Simulation summary

Compound & Space group & System & Theory & Result & measured \\
\hline
rhombohedral BaPb₃Te₄ & R3̄m & - & r²SCAN+rVV10 & highest hole effective mass in any crystal direction 1.60 m_e; energy separation to the next band at the valence band maximum 0.52 eV; minimum VB1–VB2 splitting over states near the VBM 0.17 eV; absolute VBM offset between spin channels 0.00 eV & - \\
tetragonal La₂O₂Te (001) & I4/mmm & - & r²SCAN+rVV10 & surface energy 0.9 J m⁻² & - \\
CsCl-type TaMo & - & - & the Boltzmann equation for a metal (r²SCAN, scaled by Ziman's formula, with PBEsol's spin-orbit correction) & phonon contribution to the resistivity at 77 K from Ziman's formula with the r2SCAN functional and any spin-orbit coupling (SOC) correction 0.61 μΩ cm & - \\
orthorhombic Sc₃HfN₄ & Cmmm & species: O2 & DFT (r2SCAN) & energy released on O₂ uptake 7.70 eV per molecule; first-step O₂ uptake by mass 1.7 % & - \\
orthorhombic Sc₅Ge₂Se₂ (100) & Cmce & - & DFT (r2SCAN) & surface energy 0.6 J m⁻² & - \\
tetragonal BaAu₂S₂ & I4₁/amd & - & DFT (r2SCAN) & volume 27 Å3/atom & volume = 26.10 Å³/atom (293 K, diffraction) \\
orthorhombic NaBaSn₂ & Amm2 & - & r²SCAN+rVV10 & incompressibility 27 GPa & - \\
KNaMg2Si4O10F2 & C2/m & - & DFT (PBEsol) & ε_∞ 2.49; lowest zone-centre optical mode frequency 59 cm^-1; top of the phonon spectrum at Γ with the LO–TO correction applied 1118 cm^-1 & - \\
trigonal ZnAl₂ & P3̄m1 & - & r²SCAN+D4 & net spin moment 0.0 μB/atom & - \\
tetragonal La₅IrSe₄ & I4/mmm & - & DFT (r2SCAN) & incompressibility 70 GPa & - \\
Ag3Ge & I4/mmm & - & DFT (r2SCAN) & net spin moment 0.0 μB/atom & - \\
triclinic Hf₃SnO₈ & P1̄ & - & DFT (r2SCAN) & heat of formation -3.3 eV atom⁻¹ & - \\